Calculated properties

orthorhombic Nb2AlGa in Fdd2 was studied in MACE-MPA-0 (machine-learned potential), where its energy relative to the P2/c order equals -10.78 meV/atom.

Within DFT-HSE06, tetragonal Ag8Ge in I4/mmm (lattice parameters set to Pd8Ge values) is found to have a theoretical band gap of 0.00 eV.

tetragonal Al3N2As in I-4m2 (-1.5% (001) biaxial strain) was studied in DFT-r2SCAN, where its lattice constant a equals 3.382 Å, its lattice constant c equals 14.24 Å, its density equals 3.751 g/cm³, its mean distance to the nearest neighbour equals 2.014 Å, its shortest distance from As to its first shell of neighbours equals 2.334 Å and its longest distance from As to its first shell of neighbours equals 2.334 Å.

Within MACE-MPA-0 (machine-learned potential), tetragonal MnFe2Ni in P4/mmm is found to have a shear modulus (Hill average) of 92.03 GPa, a Young's modulus (Hill average) of 229.9 GPa, an elastic constant C11 of 322.2 GPa, an elastic constant C12 of 52.38 GPa, an elastic constant C13 of 102.8 GPa and an elastic constant C33 of 221.6 GPa.

rhombohedral Rh3Cu2 in R-3m was studied in TM, where its theoretical band gap equals 0.00 eV.

Within DFT-PBEsol, W2Ge in P-31m is found to have a volume of 18.2 Å³/atom.

CsMg3ZnSbAs2 in Pmm2 was studied in DFT-PBEsol, where its volume equals 27.0 Å³/atom.

Within DFT (LDA), 1T-PdSe2 in P-3m1 (+2.4% uniaxial strain along [0001]) is found to have a volume of 18.9 Å³/atom. As measured, unstrained PdSe2 (Pbca) has a volume of 21.20 Å³/atom (diffraction).

Within DFT-r2SCAN, L1₂-ordered Pt3Ag (uniaxial strain ∥ [110]: +0.5%) is found to have a density of 18.34 g/cm³, a mean distance to the nearest neighbour of 2.808 Å, a shortest distance from Ag to its first shell of neighbours of 2.808 Å, a longest distance from Ag to its first shell of neighbours of 2.823 Å and a mean transverse strain of -0.182 %.

Pb4H6Cl10Si4 in P-1 was studied in rVV10, where its mean electron effective mass equals 0.72 m_e.

hexagonal Zr6ZnBi2 in P-62m was studied in DFT-PBEsol (remark: without LO-TO splitting), where its highest zone-center phonon frequency equals 253 cm-1.

Within B3LYP, cubic Lu2Si2O7 in Fd-3m (lattice parameters set to Sc2Si2O7 values) is found to have a theoretical band gap of 7.43 eV. In the lab, unstrained Lu2Si2O7 (C2/m) shows an optical gap of 7.15 eV (10 K, exciton peak in synchrotron VUV luminescence excitation).

Within DFT-HSE06, orthopyroxene MgGeO3 (-0.75% (001) biaxial strain) is found to have a volume of 11.2 Å³/atom. In experiments on unstrained MgGeO3 (C2/c), the volume is 10.88 Å³/atom (293 K, diffraction).

monoclinic C7H8N4Se in P21 was studied in r2SCAN+D3(BJ), where its mean electron effective mass equals 5.39 m_e.

monoclinic BiVSe4 in C2/m was studied in PET-OMat-S (machine-learned potential) (remark: doubtful: it includes the strain energy of another functional's geometry), where its formation energy equals -0.35 eV/atom.

Within DFT-HSE06, Pb3SSe2 in C2/c is found to have a volume of 28.4 Å³/atom.